DFT results

r2SCAN gives interstitial Cl in UZrC2 (space group R-3m) a net spin moment change of the simulation cell after inserting one chlorine atom of 0.97 Bohr magnetons.

r2SCAN+rVV10 gives orthorhombic La₂CuO₄ a ΔHf of -2.91 eV atom⁻¹.

r2SCAN+rVV10 gives FeSi-type RuSi (space group P213) a magnetic moment per atom of 0.00 μ_B/atom.

r2SCAN+D4 gives the (0001) surface of GeSiTe3 (space group P-31m) an electron work function of 5.08 eV.

r2SCAN+rVV10 gives Y3Sb2Se (space group Immm) a magnetic moment per atom of 0.00 μ_B/atom.

r2SCAN predicts that the (103) CeAu₂Al₂ surface (space group P4/nmm, #129) has a surface energy σ of 1.23 J m⁻².

r2SCAN predicts that Ca₂Pt₇AlAs₃ (space group I-4m2, #119) has a calculated density of 12.10 g/cm3, a cohesive energy Ec of 5.17 eV atom⁻¹ and a total density of states (TDOS) at EF of 0.31 per eV per atom.

HSE06 gives MgZnSnO₄ (space group Imma, #74) a theoretical energy band gap of 3.94 eV.

r2SCAN gives BaMg₈Al₄ (space group I4/mmm, #139) an incompressibility of 46 GPa.

r2SCAN+rVV10 gives the (001) MgAlSiN₃ surface (space group P2₁, #4) (remark: about 0.5 eV more on a face of like energy) a semilocal electron affinity χ = E_vac − EC of 0.10 eV and an E_vac − E_VBM (semilocal DFT) of 5.09 eV.

r2SCAN predicts that tau-MnAl (space group P4/mmm, #123) has a degree of elongation of the equilibrium particle shape of 1.03, a flatness of the equilibrium crystal shape of 1, an area-weighted mean surface energy from the Wulff construction of 1.68 J m⁻², a 5 nm particle formation energy of -0.135 eV atom⁻¹ and an ECS sphericity of 0.92.

the study of doping limits (r2SCAN+rVV10, against HSE06's band edges) predicts that Na₂Zn₂S₃ (space group C2/c, #15) has an n-type Fermi-level limit below EC of 0.72 eV and a p-type doping limit relative to the valence band maximum of 0.64 eV.

r2SCAN gives Ta₂VC₃ (space group P-3m1, #164) a magnetic moment per atom of 0.00 μ_B/atom.

HSE06 gives In₂AlSb₃ (space group I-4m2, #119) a theoretical smallest direct gap of 0.85 eV and a theoretical Eg (with SOC) of 0.60 eV.

the study of a defect in HSE06 (with r2SCAN+rVV10's lattice and size correction) gives Br replacing Te (Br_Te) in ZnAlSbTe (space group R3m, #160) a donor level below the CBM (HSE06) of 0.32 eV, an EA − E_VBM of the defect (HSE06) of 1.73 eV and an ionisation energy of the defect's deepest level with respect to the nearer band edge (HSE06) of 0.32 eV.

In experiments on Bi2Ti4O11 (C2/m), the volume is 12.24 Å³/atom (diffraction). r2SCANh gives Bi2Ti4O11 (space group C2/m) an average volume per atom of 12.1 Å³ per atom.

r2SCANh predicts that Mg₁₆SbS₁₅ (space group Fmm2, #42) has a ΔHf of -1.54 eV atom⁻¹.

r2SCAN gives ScZr4N (space group C2/c) a ΔHf of -0.67 eV atom⁻¹.

r2SCAN+rVV10 gives Pb₁₅IrTe₂₄ (space group P1, #1) a ΔHf of -0.28 eV atom⁻¹.

r2SCAN+rVV10 predicts that NaSr₂Ta₃O₉ (space group P-3m1, #164) has an average volume per atom of 12.8 Å³ per atom.

r2SCAN predicts that the (201) surface of Sc3S4 (space group C2/m) has an electron work function of 4.01 eV.

HSE06 gives Hf6IrMo11O48 (space group Cm) a theoretical energy band gap of 1.98 eV.

In the lab, ScAg2In (Fm-3m) shows a volume of 18.97 Å³/atom (diffraction). r2SCAN gives ScAg₂In (space group Fm-3m, #225) an average volume per atom of 19.1 Å³ per atom.

r2SCAN gives Sr₄PI₅ (space group C2/m, #12) a shear elastic modulus of 10 GPa and a Young's modulus (Y) of 26 GPa.